{"compound": "CsAg5Te3", "space_group": "P42/mnm", "method": "rVV10", "unit-cell parameter a [Å]": 14.831, "unit-cell edge length c [Å]": 4.635, "measured": "a = 14.67, c = 4.6 Å"}
{"compound": "orthorhombic K₂SO₄", "method": "PBEsol", "unit-cell parameter a [Å]": 7.451, "lattice parameter b [Å]": 5.747, "unit-cell edge length c [Å]": 10.052, "measured": "a = 7.422, b = 5.723, c = 9.998 Å (15 K, diffraction, on the paper's own axes)"}
{"compound": "EuSe₂", "space_group": "I4/mcm", "method": "vdW-DF-cx", "unit-cell parameter a [Å]": 6.283, "unit-cell edge length c [Å]": 7.514, "measured": "a = 6.396, c = 7.859 Å (tetragonal, single crystal, 273 K, single-crystal X-ray diffraction)"}
{"compound": "InPS₄", "space_group": "I4̄", "method": "r2SCAN+D4", "unit-cell parameter a [Å]": 5.670, "unit-cell edge length c [Å]": 9.039, "measured": "a = 5.623, c = 9.058 Å (diffraction)"}
{"compound": "Ba4Ge3S9Cl2", "space_group": "P63", "method": "optB86b-vdW", "unit-cell parameter a [Å]": 9.773, "unit-cell edge length c [Å]": 12.029, "measured": "a = 9.82, c = 12.054 Å (293 K, diffraction)"}
{"compound": "orthorhombic IrSi", "method": "r²SCAN", "unit-cell parameter a [Å]": 5.539, "unit-cell edge length c [Å]": 6.256, "measured": "a = 5.546 Å (powder, on the paper's own axes)"}
{"compound": "L12 LuPt₃", "space_group": "Pm3̄m", "method": "revPBE", "unit-cell parameter a [Å]": 4.106, "measured": "a = 4.027 Å (X-ray powder diffraction)"}
{"compound": "HgCdSBr", "space_group": "Cmmm", "method": "r2SCANh", "unit-cell parameter a [Å]": 9.666, "lattice parameter b [Å]": 16.758, "unit-cell edge length c [Å]": 5.476}
{"compound": "iseite (Mn₂Mo₃O₈)", "method": "r2SCAN+U", "unit-cell parameter a [Å]": 5.799, "unit-cell edge length c [Å]": 10.303, "measured": "a = 5.801, c = 10.273 Å (298 K, X-ray powder diffraction)"}
{"compound": "NaIn(TeO3)2", "space_group": "Pbca", "method": "r2SCAN+D4", "unit-cell parameter a [Å]": 8.251, "lattice parameter b [Å]": 13.580, "unit-cell edge length c [Å]": 10.638, "measured": "a = 8.265, b = 13.568, c = 10.673 Å (298 K, diffraction, on the paper's own axes)"}
{"compound": "BaV₂O₅(SeO₃)", "space_group": "Pnma", "method": "r2SCANh", "unit-cell parameter a [Å]": 14.042, "lattice parameter b [Å]": 5.348, "unit-cell edge length c [Å]": 9.005, "measured": "a = 13.929, b = 5.379, c = 8.985 Å (296 K, diffraction, on the paper's own axes)"}
{"compound": "fluorite CdF₂", "method": "OFR2", "unit-cell parameter a [Å]": 5.368, "measured": "a = 5.4 Å (fluorite, 298 K)"}
{"compound": "GdC₂", "space_group": "I4/mmm", "method": "r2SCAN+D4", "unit-cell parameter a [Å]": 3.709, "unit-cell edge length c [Å]": 6.254, "measured": "a = 3.72, c = 6.27 Å (CaC2 type)"}
{"compound": "Co₂B", "space_group": "I4/mcm", "method": "BEEF-vdW", "unit-cell parameter a [Å]": 4.978, "unit-cell edge length c [Å]": 4.287, "measured": "a = 5.016, c = 4.221 Å (C16 type)"}
{"compound": "rock-salt CaS", "space_group": "Fm3̄m", "method": "revTPSS", "unit-cell parameter a [Å]": 5.695, "measured": "a = 5.69 Å (cubic)"}
{"compound": "Cs₄Ge(P₂Se₆)₂", "space_group": "Pca2₁", "method": "rVV10", "unit-cell parameter a [Å]": 14.412, "lattice parameter b [Å]": 7.511, "unit-cell edge length c [Å]": 24.805, "measured": "a = 14.327, b = 7.62, c = 24.63 Å (293 K, diffraction, on the paper's own axes)"}
{"compound": "SmScO₃", "space_group": "Pnma", "method": "B3LYP", "unit-cell parameter a [Å]": 5.808, "lattice parameter b [Å]": 8.047, "unit-cell edge length c [Å]": 5.552, "measured": "a = 5.758, b = 7.975, c = 5.531 Å (diffraction, on the paper's own axes)"}
{"compound": "FeSi-type ReSi", "method": "BLYP", "unit-cell parameter a [Å]": 4.878, "measured": "a = 4.775 Å (powder)"}
{"compound": "Li2SO4·H2O", "space_group": "P21", "method": "r2SCAN+D3", "unit-cell parameter a [Å]": 5.399, "lattice parameter b [Å]": 4.760, "unit-cell edge length c [Å]": 8.044, "interaxial angle β [deg]": 106.88, "measured": "a = 5.455, b = 4.869, c = 8.176 Å (diffraction, on the paper's own axes)"}
{"compound": "MnSO4", "space_group": "Cmcm", "method": "BEEF-vdW", "unit-cell parameter a [Å]": 5.364, "lattice parameter b [Å]": 8.194, "unit-cell edge length c [Å]": 6.951, "measured": "a = 5.267, b = 8.046, c = 6.848 Å (diffraction, on the paper's own axes)"}
{"compound": "Sr₄V₂O₄(Se₂O₅)(SeO₃)₄", "space_group": "Fdd2", "method": "MS2", "unit-cell parameter a [Å]": 12.142, "lattice parameter b [Å]": 25.539, "unit-cell edge length c [Å]": 12.936, "measured": "a = 12.158, b = 25.161 Å (single crystal, 296 K, single-crystal X-ray diffraction, on the paper's own axes)"}
{"compound": "weissbergite (TlSbS₂)", "space_group": "P1̄", "method": "HSE06", "remark": "it relaxed far from the starting structure", "unit-cell parameter a [Å]": 6.330, "lattice parameter b [Å]": 7.284, "unit-cell edge length c [Å]": 11.896, "lattice angle α [deg]": 102.89, "interaxial angle β [deg]": 97.22, "angle between the a and b axes [deg]": 114.31, "measured": "a = 6.123, b = 6.293, c = 11.838 Å (on the paper's own axes)"}
{"compound": "Cu3Au-type ScPt₃", "method": "rev-vdW-DF2", "unit-cell parameter a [Å]": 3.982, "measured": "a = 3.954 Å (Cu3Au type)"}
{"compound": "rock-salt TiC", "space_group": "Fm-3m", "method": "optB88-vdW", "unit-cell parameter a [Å]": 4.332, "measured": "a = 4.319 Å (NaCl type)"}